First-principles data

Cs₄Cl₃Br (I4/mmm, #139) by DFT-HSE06 -> calculated widest gap in the density of states around EF 5.875 eV, calculated gap between the highest occupied and lowest unoccupied levels 5.875 eV
SrPdSi₃ (100) surface (I4mm, #107), film thickness 6.4 Å by HSEsol (remark: doubtful: it includes the strain energy of another functional's geometry) -> E_surf 1.0 J/m2
c-Si (311) surface, film thickness: 13.1 Å, termination: H by DFT-HSE06 -> electron affinity χ 3.6 eV
ilmenite-type LiNbO3 (R-3) by DFT-PBEsol -> lattice parameter a 5.193 Å, c-axis lattice parameter 14.16 Å, calculated density 4.456 g/cm^3, avg. NN distance rNN 1.936 Å, mean Li–neighbor distance (6 nearest neighbors) 2.185 Å [measured: a = 5.212, c = 14.356 Å (diffraction); LiNbO3 (trigonal 3m, R3c): density 4.64 g/cm³ (single crystal)]
HfZr4C5 (C2/m), neutral Zr vacancy (site 2 of 2), 30-atom cell by DFT-r2SCAN -> mean outward NN displacement Δr around the defect 0.144 Å, largest displacement of a host atom 0.147 Å
CaLaPd₅P₂ (P4/mmm, #123), Sr-on-La substitution, on 1 of 4 sublattice sites by DFT-r2SCAN -> density of states within about 0.4 eV of the Fermi energy 0.259 states/eV per atom
Rb5ClI4 (Immm), (001) surface, 12.7 Å film by DFT-PBEsol -> electron affinity χ 1.7 eV
Ca₅Cu₂In (Fmmm, #69), neutral In vacancy defect, simulation box of 32 atoms by DFT (LDA) -> density of states within about 0.4 eV of the Fermi energy 0.735 states/eV per atom
LaTi2Ga4, (100) film, about 14 Å thick (on the ordered crystal's own axes) by DFT-HSE06 -> E_vac − EF 4.4 eV
CaHgBr2 (R-3m), (11-20) surface, 8.3 Å film by DFT-r2SCAN -> E_surf 0.2 J/m2
Mo₃Co₂PtAl₂ (Pm, #6), neutral Al vacancy defect (12-fold site), simulation box of 32 atoms by DFT-HSE06 -> density of states within about 0.4 eV of the Fermi energy 0.393 states/eV per atom, spin polarization ratio near the Fermi energy 3.82 %, M_tot per cell 16.64 μB, highest spin moment of any atom 2.157 μB
ZrSnS₂Te₂ (Pm, #6) by r2SCAN+D3(BJ) -> average volume per atom 28 Å³/atom
Ca₄Y₃ScTe₈ (R3̄m, #166), neutral Y interstitial, simulation box of 32 atoms by DFT-r2SCAN -> largest displacement of a host atom 2.445 Å
InSiS₃ (P3̄1m, #162), Al-on-Si substitution, on 1 of 6 sublattice sites by rSCAN -> M_tot per cell 1 μB, highest spin moment of any atom 0.141 μB
AlTaNbW₅ (Pm, #6) by RPA@r2SCAN -> heat of formation 0.0 eV per atom
CoGeTe (Pbca), neutral Te-on-Ge antisite, 24-atom cell, from the pure elements by SevenNet-l3i5 (machine-learned potential) -> E_form 0.4 eV